Calculated properties

When Mg3PSb in P3m1 is calculated with GW (G0W0@LDA), the calculated direct band gap is 1.108 eV. When HfLi2O6W in R3, #146 ([0001] axis strained uniaxially by -3%) is calculated with r2SCAN meta-GGA, the calculated direct band gap is 3.487 eV. We ran PBE0 on Hf3N2O3 in Cmcm, #63 and found that its calculated direct band gap is 5.521 eV. We ran DFT-LDA on AlB3N4 in Pm (+3.6% shear strain between [100] and [010]) and found that its calculated direct band gap is 3.493 eV. When SnZrO3 in Pm-3m (on the lattice of PbZrO3) is calculated with DFT-LDA, the calculated direct band gap is 1.726 eV. We ran GGA-PBEsol on M'-yttrium orthotantalate (-2.25% (001) biaxial strain) and found that its calculated direct band gap is 4.372 eV. Experiment gives unstrained YTaO4 (C2/c) an optical gap of 5.0 eV (single crystal, absorption edge from Tauc plots of polarized transmittance). We ran GGA-PBE on BiCl16Nb2Sb in C2, #5 ([010] axis strained uniaxially by +1%) and found that its calculated direct band gap is 1.585 eV. We ran rSCAN on ordered Ba0.5Sr0.5HfO3 in P4/mmm, #123 and found that its calculated direct band gap is 4.532 eV. We ran r2SCAN meta-GGA on AsCs2SeY in P-6m2, #187 and found that its calculated direct band gap is 0.380 eV. When InKO6Sn2 in P4/mmm, #123 (at p = 5 GPa) is calculated with rSCAN, the calculated direct band gap is 1.347 eV. When ScP in P63mc (on the lattice of InP) is calculated with r2SCAN meta-GGA, the calculated direct band gap is 2.194 eV. In experiments on unstrained ScP (Fm-3m), the band gap is 1.1 eV (p to d gap). When ordered Ge0.625Si0.375 in Cm, #8 ([100] axis strained uniaxially by +1.5%) is calculated with HSE06@PBE, the calculated direct band gap is 1.292 eV. We ran HSE06@PBE on lithium niobite (LiNbO2) and found that its calculated direct band gap is 2.371 eV. When ordered GaP0.5As0.5 in Pmn2_1, #31 is calculated with HSEsol, the calculated direct band gap is 1.633 eV. Measurements on GaP0.5As0.5 (alloy, F-43m) find a smallest direct gap of 2.04 eV (polycrystal, 1e+17 carriers per cm³, 300 K, electroreflectance). When Ba2BiO6Ta in R-3, #148 (-2% (0001) biaxial strain) is calculated with HSE06 hybrid DFT, the calculated direct band gap is 3.706 eV. Measurements on Ba2BiO6Ta (R-3) find a band gap of 3.2 eV (film, 40 nm, optical absorption). We ran GFN1-xTB (tight binding) on ordered Sn0.2Si0.8C in P3m1, #156 (+0.5% (11-20) biaxial strain) and found that its calculated direct band gap is 2.679 eV. When SnGe3S2Se2 in Pm (+0.8% biaxial strain in the (001) plane) is calculated with optB88-vdW, the calculated direct band gap is 1.163 eV. When MgSbF5 in P21/c (+0.8% biaxial strain in the (010) plane) is calculated with GGA-PBE, the calculated direct band gap is 4.266 eV. When ordered W0.5Mo0.5Se2 in P-6m2, #187 (at p = 4.5 GPa) is calculated with r2SCAN+rVV10, the calculated direct band gap is 1.454 eV. In the lab, W0.5Mo0.5Se2 (alloy, P63/mmc) at ambient pressure shows a smallest direct gap of 1.56 eV (optical absorption at room temperature). We ran HSE06@PBE on ordered W0.25Mo0.75S2 in Pmm2, #25 (-2% (010) biaxial strain) and found that its calculated direct band gap is 1.778 eV. We ran r2SCAN+rVV10 on MgO2Sn in P4mm, #99 and found that its calculated direct band gap is 2.445 eV. We ran DFT-LDA on ordered GaTe0.5Se0.5 in R3m, #160 (under biaxial strain of +2% in the (0001) plane, other dimensions fixed) and found that its calculated direct band gap is 0.311 eV. Experiment gives GaTe0.5Se0.5 (alloy, monoclinic, C2/m) a band gap of 1.8 eV (nanostructure, photoluminescence). When C2SiZr in P6_3mc, #186 (uniaxial ε_[0001] = -2.25%, ε⊥ = 0) is calculated with HSE06@PBE, the calculated direct band gap is 1.683 eV. When In6WO12 in R-3 (+1% uniaxial strain along [1-100], other dimensions held) is calculated with HSE06@PBE, the calculated direct band gap is 3.595 eV. We ran HSE06@PBE on orthorhombic MgGeN2 in Pna21 (+1.5% uniaxial strain along [001]) and found that its calculated direct band gap is 4.070 eV. In experiments on MgGeN2 (Pna21), the band gap is 4.28 eV (film, optical transmittance). When ordered InP0.75As0.25 in Pmm2, #25 is calculated with r2SCAN meta-GGA, the calculated direct band gap is 0.754 eV. We ran GGA-PBEsol on vacancy-ordered double perovskite rubidium hexabromostannate(IV) (+1.5% (110) biaxial strain) and found that its calculated direct band gap is 1.139 eV. We ran HSEsol on Cu2S2Se2W in Fmm2, #42 (at p = 4 GPa) and found that its calculated direct band gap is 1.901 eV. When SiGe in R-3m (+3% uniaxial strain along [11-20], other dimensions held) is calculated with HSE06@PBE, the calculated direct band gap is 0.791 eV. We ran AM05 on Pb2HfTiO6 in I4mm and found that its calculated direct band gap is 2.581 eV. We ran AM05 on CsYCdSe3 in Cmcm (+1% biaxial strain in the (010) plane) and found that its calculated direct band gap is 2.248 eV. In experiments on CsYCdSe3 (Cmcm), the optical gap is 2.54 eV (for light along the 11.1 Å axis, at an unstated temperature, by optical absorption, on a single crystal). When HgS4SiZn in I-4, #82 (using the HgZnSiSe4 cell parameters) is calculated with HSE06 hybrid DFT, the calculated direct band gap is 2.511 eV.